DFT results

Q: What does r²SCAN give for MnFe2 (Fd-3m)?
A: The theoretical bandgap is 0.00 eV.

Task: estimate the r2SCAN's bands fitted to HSE06's (with spin-orbit coupling) result for ordered Mg₀.₂₅Hg₀.₂₅Zn₀.₅Se (I4̄2m).
Answer: electronic band gap used (HSE06 hybrid functional, spin-orbit effects included) 1.87 eV

Task: estimate the DD-RSH-CAM with spin-orbit coupling result for Zn₄Sn₃O₁₀ (C2/m).
Answer: theoretical bandgap 3.72 eV

Task: estimate the r2SCAN+rVV10 result for TiTa₂SbTe₆ (Fmm2).
Answer: average volume per atom 23.8 Å³/atom

Task: estimate the r²SCAN result for CoSe (F-43m).
Answer: mean linear thermal expansion coefficient at 300 K within the full quasi-harmonic approximation (r2SCAN) 6.6 ×10⁻⁶ K⁻¹, proportion of the positive part of the thermal expansion coefficient α at 300 K cancelled by phonons with Grüneisen parameter γ < 0, from the r2SCAN functional 28 % and r2SCAN thermal pressure coefficient in the high-temperature limit 1.24 MPa/K

Q: What does r2SCAN+rVV10 give for Sr₃Si₄As (R3̄m)?
A: The incompressibility is 54 GPa.

Task: estimate the r2SCAN+rVV10 result for the (1 0 0) face of germanium monoselenide (Cmc2₁).
Answer: ionization potential 4.84 eV
In experiments on GeSe (orthorhombic layered, Pnma), the ionisation energy is 5.12 eV ((100) face, UPS).

Task: estimate the HSE06 result for Pb₂Ce₂N₂Se₃ (R3̄m).
Answer: theoretical bandgap 1.12 eV

Q: What does G0W0 from r2SCAN give for PbTe₃ (P4/mmm)?
A: The hot-electron lifetime at 2 eV (G0W0) is 5.9 fs, the inelastic mean free path (IMFP) of 2 eV electrons from G₀W₀ is 6.9 nm, the inelastic mean free path (IMFP) of 5 eV electrons from G₀W₀ is 3.4 nm, the inelastic lifetime τ of 2 eV holes in the G0W0 approximation is 10.5 fs and the G0W0 hole inelastic mean free path at 2 eV is 9.8 nm.

Q: What does r2SCANh give for MgZnO2 (P3m1)?
A: The theoretical smallest direct gap is 2.85 eV, the crystallographic density Dx is 4.31 g/cc and the energy above the lowest-energy combination of other phases is 60 meV/atom.
In the lab, MgZnO2 (alloy, P63mc) shows a band gap of 4.5 eV (film).

Task: estimate the r²SCAN result for Li₅MgHf₁₈N₂₄ (Cmmm).
Answer: smallest principal plasma frequency ħω_p 3.62 eV, plasma frequency anisotropy ωp,mid/ωp,max along the principal axes 0.97, α_sol (flat surface) 45 %, visible light transmittance of a film 10 nm thick 89 %, Q_LSP (−ε′/ε″) at 633 nm 0.00 and optical reflectivity at a wavelength of 633 nm 44 %

Task: estimate the r²SCAN result for the (3 1 2) face of Nb₁₂RhGe₃ (Fm3̄).
Answer: surface energy 2.29 J/m2

Q: What does r2SCAN+rVV10 give for ordered InGeSiAs₀.₂P₀.₈ (Pmn2₁)?
A: The average volume per atom is 23.3 Å³/atom.

Q: What does r2SCAN+rVV10 give for CsAuP (Cmce)?
A: The crystallographic density Dx is 6.64 g/cc, the energy above the lowest-energy combination of other phases is -34 meV/atom and the atomization energy per atom is 3.30 eV atom⁻¹.

Q: What does r²SCAN give for In₂AlF₉ (P321)?
A: The magnetic moment is 0.00 μ_B/atom.

Task: estimate the r²SCAN result for ScTi₂B₂N₂ (R3̄m) (spin-orbit: if heavy).
Answer: 300 K resistivity of 8-nm-wide square nanowires from r2SCAN, corrected for spin-orbit interaction where applicable 29.7 uOhm cm

Q: What does r²SCAN give for Ni6Pd (R-3)?
A: The modulus of elasticity in shear is 91 GPa and the Young's modulus is 239 GPa.

Q: What does r2SCAN+rVV10 give for MgAl₂SnSb₄ (I4̄)?
A: The incompressibility is 49 GPa.

Task: estimate the Boltzmann equation in r2SCAN+rVV10 result for AgMgGaSe₃ (Cm).
Answer: off-diagonal share of the lattice thermal conductivity at 300 K from r2SCAN Boltzmann transport 6.51 %, lattice thermal conductivity anisotropy ratio κ_max/κ_min at 300 K (BTE, r2SCAN) 1.84, minimum principal component of κph(300 K) from the BTE at the r²SCAN level 1.12 W/(m·K), mean phonon Γ/ω at 300 K (r2SCAN BTE) 3.56 % and orientation-averaged phonon thermal conductivity at 300 K from r²SCAN Boltzmann transport calculations 1.50 W/(m·K)

Q: What does r²SCAN give for the (101̄1) face of ScMg₃Al₄B₁₆ (P6/mmm)?
A: The surface energy is 2.20 J/m2.

Task: estimate the HSE06 with independent particles, at long wavelengths result for MoO3 (P63) (wavelength: 193).
Answer: HSE06 independent-particle refractive index in the long-wavelength limit 2.37 and long-wavelength birefringence in the independent-particle approximation with HSE06 bands 0.208
When MoO3 (Pnma) is measured, the refractive index is 2.3.

Task: estimate the r2SCAN+rVV10 result for LiHfZrRh₂CuSn₂ (R3m).
Answer: formation energy per atom -0.69 eV atom⁻¹

Q: What does r²SCAN give for ordered Mg₀.₂₅Zn₀.₇₅O (R3m)?
A: The magnetic moment is 0.00 μ_B/atom.

Q: What does r2SCAN+rVV10 give for K5Se3 (I4/m)?
A: The crystallographic density Dx is 2.92 g/cc, the energy above the lowest-energy combination of other phases is -11 meV/atom and the atomization energy per atom is 2.85 eV atom⁻¹.

Q: What does r²SCAN give for Ba₂SiSb₂As₂ (Fdd2)?
A: The average volume per atom is 32.6 Å³/atom.

Task: estimate the HSE06 result for Si3H4 (I-42d).
Answer: theoretical bandgap 4.24 eV

Task: estimate the r²SCAN result for RhPdAl₂ (Fm3̄m).
Answer: magnetic moment 0.00 μ_B/atom

Task: estimate the HSE06 result for Ca2Sn3O8 (C2/m).
Answer: maximum directional lattice thermal conductivity κ_lat at T = 300 K (BTE with HSE06 force constants) 16.40 W/(m·K)

Task: estimate the r²SCAN result for Sc₂B₂N (R3̄m).
Answer: crystallographic density Dx 3.94 g/cc, energy above the lowest-energy combination of other phases 45 meV/atom, atomization energy per atom 6.40 eV atom⁻¹ and DOS(EF) 0.24 per eV per atom

Task: estimate the r2SCAN+D4 result for Pt5SbTe2 (I4/mmm).
Answer: average volume per atom 19.7 Å³/atom

Task: estimate the r2SCAN+rVV10 result for ZrMo₄O₁₄ (P1̄).
Answer: static dielectric constant κ 62.0

Task: estimate the HSE06 result for CsRb₂InAs₂ (Ibam).
Answer: theoretical smallest direct gap 1.03 eV